First-principles data

r2SCAN+U run on grattarolaite (Fe3O3(PO4)) (space group R3m) finished: largest atomic moment = 3.85 μB, magnetisation = 0.00 T, lead of parallel spins over the best other order = -171 meV per magnetic atom; vs measured: ordered moment 4.3 μB (rhombohedral, non-centrosymmetric, powder, for Fe)
PBEsol+DMFT at 600 K run on Y3NiAlSe7 (space group P63), double counting: following, bands: pbesol, kelvin: 600 finished: magnetic ions' share of the states at the poorer edge of the gap by DMFT, taken as 0 if there is no gap or a wide band sets it = 19 %
r²SCAN run on WAl4 (space group Cm) finished: density = 6.12 g/cm³, energy above competing phases = 34 meV/atom, cohesive energy = 4.62 eV/atom, states at Fermi level = 0.33 per eV per atom; vs measured: density 6.04 g/cm³ (X-ray)
r2SCAN+rVV10 run on Sb16Te3 (space group R-3m) finished: net magnetic moment = 0.00 μB/atom